[SevenNet-0 (machine-learned potential)] barium calcium hafnium oxide BaCaHf2O6 (Amm2): E_f = -3.37 eV per atom
[MACE-MPA-0 (machine-learned potential)] AlMo2C MAX phase: E_f = -0.19 eV per atom
[GGA-PBE] matlockite-type yttrium oxychloride: E_f = -3.10 eV per atom; vs experiment: formation enthalpy = -3.472 eV/atom (powder, 298 K, solution calorimetry in 4 N HCl)
[r²SCAN] MoAg intermetallic (Cmmm) (remark: doubtful: it includes the strain energy of another functional's geometry): E_f = 0.54 eV per atom
[r²SCAN] scandium tantalum niobium oxide Sc2TaNbO8 (I-4): E_f = -3.38 eV per atom
[DFT-LDA] pyrite-type silicon diphosphide: E_f = -0.22 eV per atom
[PET-OMAD-S (machine-learned potential)] lithium zinc indium selenide LiZn2InSe4 (I-42m): E_f = -0.75 eV per atom
[GGA-PBEsol] CuYOS (P-6m2): E_f = -1.58 eV per atom
[PW91] alpha-silicon nitride: E_f = -1.22 eV per atom; vs experiment: formation enthalpy = -828.9 kJ/mol (α)
[DFT-LDA] CGe4Si7 (Cm) (remark: doubtful: it includes the strain energy of another functional's geometry): E_f = 0.19 eV per atom
[r²SCAN] niobium tungsten selenide NbWSe4 (P-6m2) (remark: doubtful: it includes the strain energy of another functional's geometry): E_f = -0.74 eV per atom
[GGA-PBEsol] lanthanum chromium germanide LaCrGe2 (Cmcm): E_f = -0.41 eV per atom
[r²SCAN] In5Al2GaSe8 (C2): E_f = -0.67 eV per atom
[LDA+SOC] TaWSe2Te2 (P3m1) (remark: doubtful: it includes the strain energy of another functional's geometry): E_f = -0.42 eV per atom
[PW91] Ge5Sn (R32): E_f = 0.31 eV per atom
[GGA-PBE] GeSi11 (P3m1): E_f = 0.01 eV per atom
[GGA-PBE] yttrium gold oxide YAuO3 (R32) (remark: doubtful: it includes the strain energy of another functional's geometry): E_f = -1.50 eV per atom
[SCAN] potassium thallium bismuth chloride K2TlBiCl6 (Fm-3m) (remark: doubtful: it includes the strain energy of another functional's geometry): E_f = -1.48 eV per atom
[PET-OMat-S (machine-learned potential)] PbCdSTe (R3m): E_f = -0.43 eV per atom
[PW91] GeSi3O8 (Pmmm): E_f = -2.30 eV per atom
[rSCAN] scandium indium nitride Sc4InN5 (R-3m) (remark: doubtful: it includes the strain energy of another functional's geometry): E_f = -1.75 eV per atom
[r²SCAN] Li8S3O (Pm-3m): E_f = -1.55 eV per atom
[GGA-PBE] magnesium cobalt oxide MgCo4O5 (R3m): E_f = -1.07 eV per atom
[GGA-PBE] HfSeTe (P-3m1) (remark: doubtful: it includes the strain energy of another functional's geometry): E_f = -0.97 eV per atom